Computed values

Cr2MoWN4 (Fmm2) by LAK (remark: doubtful: it includes the strain energy of another functional's geometry) -> formation energy per atom -0.21 eV per atom
SnGe2SeTe2 (P3m1) by LAK (remark: doubtful: it includes the strain energy of another functional's geometry) -> formation energy per atom -0.06 eV per atom
CrB (Cmcm) by GGA-PBEsol (remark: doubtful: it includes the strain energy of another functional's geometry) -> formation energy per atom -0.57 eV per atom [expt.: formation enthalpy = -78.9 kJ/mol (orthorhombic, 298 K)]
zirconium digermanide (ZrGe2) (Cmcm) by GGA-PBEsol -> formation energy per atom -0.71 eV per atom
SnSiO4 (Cmmm) by MACE-MPA-0 (machine-learned potential) -> formation energy per atom -2.18 eV per atom
Cd2SSe (P3m1) by PET-OMat-S (machine-learned potential) -> formation energy per atom -0.63 eV per atom
PtPd3Si4 (Cmc2_1) by GGA-PBEsol -> formation energy per atom -0.65 eV per atom
YScN2 (P4/mmm) by r²SCAN (remark: doubtful: it includes the strain energy of another functional's geometry) -> formation energy per atom -2.03 eV per atom
AgTeSe2 (I4/mmm) by GGA-PBE (remark: doubtful: it includes the strain energy of another functional's geometry) -> formation energy per atom 0.02 eV per atom
CrAsS4, nanosheet by GGA-PBE (remark: not the ground state; doubtful: it includes the strain energy of another functional's geometry) -> formation energy per atom -0.28 eV per atom
Sr2Li2AlSn (P6_3mc) by PBE+D3 (remark: doubtful: it includes the strain energy of another functional's geometry) -> formation energy per atom -0.37 eV per atom
2H-tungsten telluride (P6_3/mmc), nanosheet, thickness 1 layer by GGA-PBE (remark: doubtful: it includes the strain energy of another functional's geometry) -> formation energy per atom 0.06 eV per atom
Sn2SSe (P2_1/m) by PBE+rVV10L -> formation energy per atom -0.51 eV per atom
TiVO4 (I-4m2) by GGA-PBE -> formation energy per atom -2.67 eV per atom
TaNb3Mo2 (P-3m1) by GGA-PBE (remark: doubtful: it includes the strain energy of another functional's geometry) -> formation energy per atom -0.06 eV per atom
TaNbC2 (P-6m2) by PW91 (remark: doubtful: it includes the strain energy of another functional's geometry) -> formation energy per atom -0.22 eV per atom
tetragonal rutile stannic oxide by PBE+D3(BJ) (remark: doubtful: it includes the strain energy of another functional's geometry) -> formation energy per atom -1.80 eV per atom [expt.: formation enthalpy = -581 kJ/mol (cassiterite, 298 K)]
Pd2SnGe (Pmn21) by GGA-PBE (remark: doubtful: it includes the strain energy of another functional's geometry) -> formation energy per atom -0.45 eV per atom
Sr2HfRuO6 (I4/m) by GGA-PBEsol (remark: doubtful: it includes the strain energy of another functional's geometry) -> formation energy per atom -2.80 eV per atom
Si10GeCSn8 (P1) by PET-OMat-S (machine-learned potential) -> formation energy per atom 0.21 eV per atom
beryllium aluminum oxide (BeAl2O4) (P2_1/m) by GGA-PBEsol (remark: doubtful: it includes the strain energy of another functional's geometry) -> formation energy per atom -2.97 eV per atom [expt.: BeAl2O4 (Pnma): formation enthalpy = -2301 kJ/mol (298 K, Kubaschewski's thermochemical tables)]
PtCuO2 (Pmna) by GGA-PBE (remark: doubtful: it includes the strain energy of another functional's geometry) -> formation energy per atom -0.44 eV per atom
rutile TiO2 (P42/mnm) by GGA-PBEsol -> formation energy per atom -3.11 eV per atom [expt.: formation enthalpy = -3.25 eV/atom (rutile, 298 K)]
luzonite-type In3GaAs4 (P-43m) by PBE+D3 -> formation energy per atom -0.26 eV per atom
Mg2CdC3N6 (C2/m) by PET-MAD-S 1.6 (machine-learned potential) -> formation energy per atom -0.56 eV per atom
In3Ga3Sb5As (Cm) by GGA-PBEsol -> formation energy per atom -0.11 eV per atom
Zn4ZrP2As2 (P4/mmm) by GGA-PBE -> formation energy per atom -0.28 eV per atom
BaSr3Mg2P3Cl3 (Cm) by r²SCAN (remark: doubtful: it includes the strain energy of another functional's geometry) -> formation energy per atom -1.56 eV per atom
3R-molybdenum diselenide by TPSS (remark: doubtful: it includes the strain energy of another functional's geometry) -> formation energy per atom -0.67 eV per atom [expt.: MoSe2 (P63/mmc): formation enthalpy = -234.2 kJ/mol (powder, 298.15 K, fluorine-combustion calorimetry)]
beta-germanium(IV) nitride (P6_3/m) by DFT-LDA (remark: doubtful: it includes the strain energy of another functional's geometry) -> formation energy per atom -0.41 eV per atom [expt.: Ge3N4 (phase not stated): formation enthalpy = -68.2 kJ/mol (298 K)]
3R-MoSSe by MACE-MPA-0+D3(BJ) (machine-learned potential) -> formation energy per atom -0.84 eV per atom
ScAl4InN6 (C2/m) by SCAN (remark: doubtful: it includes the strain energy of another functional's geometry) -> formation energy per atom -1.22 eV per atom